First-principles data

1. InAl3Sb4 (P-43m): HSE06+D3 calculated band gap 1.48 eV
2. Sc$_9$ThN$_{10}$ (Cmmm): r2SCAN calculated band gap 0.00 eV
3. SrIrO$_3$ (Pnma): HSE06 calculated band gap 0.00 eV; vs experiment: band gap = 0 eV (a metal, no gap)
4. CdRh$_2$S$_4$ (Fd$\bar{3}$m): HSE06 calculated band gap 1.95 eV
5. MgBe4Ga2Si2N8 (P2/c): HSE06 calculated band gap 4.07 eV
6. Zn3Be8GaTe12 (P1): r²SCANh calculated band gap 1.12 eV
7. LiCd2InS4 (P2/m): r2SCAN calculated band gap 1.58 eV
8. Pd$_6$Ge$_2$Te (Pnma): HSE06 calculated band gap 0.00 eV
9. Ni29Al5P5 (Pmmm): r2SCAN calculated band gap 0.00 eV
10. Ca$_2$Cu$_6$Pt$_7$AuO$_{24}$ (P$\bar{1}$): HSE06 calculated band gap 1.47 eV
11. PrNi$_9$In$_2$ (P4/mbm): r2SCAN (remark: 4f levels left out) calculated band gap 0.00 eV
12. Mg$_{12}$Cd$_4$Se$_{15}$ (I$\bar{4}$3m): HSE06 calculated band gap 3.14 eV